Crystal	Symmetry	observed	Functional	Remark	Result
orthorhombic aluminium tungstate	-	-	BEEF-vdW	without LO-TO splitting	highest zone-center phonon 1019 cm⁻¹
TmAu3	Pmmn	volume 18.83 Å³/atom (diffraction)	PBEsol	-	volume 19 Å³ per atom
famatinite-type Cu3SbSe4	-	shear modulus 19 GPa (298 K), Young's modulus 53 GPa (298 K), Poisson's ratio 0.3 (polycrystal, 96.6% dense, 295 K, from measured sound velocities)	vdW-DF2	-	isotropic shear modulus 15.6 GPa; isotropic Young's modulus 42.0 GPa; isotropic Poisson's ratio 0.348; elastic constant C11 60.3 GPa; elastic constant C12 39.2 GPa; elastic constant C13 38.9 GPa
kesterite copper zinc tin sulphide	-	a = 5.427, c = 10.848 Å (kesterite, X-ray diffraction)	RPBE	-	lattice constant a 5.540 Å; lattice constant c 11.066 Å